formula & space group & system & functional & remark & result & expt. \\
\hline
WMoS2Se2 & P-6m2 & -1.5% biaxial strain in the (0001) plane & HSE & - & calculated smallest direct gap 1.167 eV & WMoS2Se2 (alloy, P63/mmc): optical gap = 1.74 eV (nanostructure, UV-Vis absorbance) \\
trigonal CNNbZr & P3m1, #156 & - & PET-OMat-S (machine-learned potential) & - & bulk modulus 244 GPa & - \\
hexagonal-diamond Ge & - & - & GFN1-xTB (tight binding) & - & volume 24 Å³/atom & Ge (Fd-3m): volume = 22.64 Å³/atom (298 K, diffraction) \\
SnSSe & - & sheet, +1.2% uniaxial strain along a shortest lattice vector & r²SCAN & doubtful & ionization energy 6.7 eV & - \\
orthorhombic Bi5GaIn5Sb & Pmm2, #25 & +1% uniaxial strain along [010] & PBE+D3(BJ) & - & density of states within about 0.4 eV of the Fermi level 0.367 states/eV per atom; energy relative to the unstrained cell 0.353 meV/atom; uniaxial stress, positive in tension 0.464 GPa & - \\
trigonal AlCTaTi & P-3m1, #164 & -1.5% biaxial strain in the (0001) plane & rev-vdW-DF2 & - & calculated band gap 0.0 eV & - \\
LiRuPb2 & Fm-3m & - & PBEsol+SOC & - & volume 19 Å³/atom & - \\
rhombohedral ordered CdSe0.5Te0.5 & R3m, #160 & - & GGA-PBE & - & calculated smallest direct gap 0.194 eV & - \\
InAlN2 & P3m1 & on the lattice of ScAlN2 & GGA-PBE & - & calculated band gap 1.0 eV & Al0.5In0.5N (alloy, wurtzite, P63mc): optical gap = 2.56 eV (film, sputtered on sapphire, degenerate n-type 10^20-10^21 cm-3, Burstein-Moss shifted) \\
MnSe & P63/mmc & - & PBE+rVV10L & not the ground state & net moment 2.1 μB/atom & - \\
orthorhombic ordered Mg0.75Zn0.25S0.75Se0.25 & Pmm2, #25 & -3% biaxial strain in the (001) plane, other dimensions held & GLLB-SC & doubtful & hole mass (harmonic mean over directions) 0.939 m_e & - \\
tetragonal O6Pb2TaTi & P4/mmm, #123 & on the lattice of Ba2TiTaO6 & GGA-PBEsol & - & net moment 0.0 μB/atom & - \\
GaAlO3 & R-3c & - & HSE & - & calculated band gap 4.8 eV & GaAlO3 (alloy, R-3c): band gap = 6.45 eV (film, XPS energy-loss onset) \\
ordered MoSe1.5S0.5 & - & atomically thin sheet & HSE06@PBE & - & calculated band gap 2.1 eV & - \\
monoclinic ordered Zr0.5Ti0.5O2 & Cm, #8 & +1.6% uniaxial strain along [010] & GGA-PBEsol & - & longest distance from O to its first shell of neighbours 2.289 Å; mean transverse strain -0.416 % & - \\
PtNi6Al & P4/mmm & - & EAM (force field) & - & lowest optical phonon at the zone centre (negative if imaginary) 113.0 cm⁻¹ & - \\